Simulation summary

La3CuGe3 (Imm2), -2% biaxial strain parallel to (001) by DFT-r2SCAN => theoretical band gap 0.00 eV
L12 VIr3 by optB88-vdW => volume per atom 14.1 Å³ per atom [experimental value: volume 13.85 Å³/atom (diffraction)]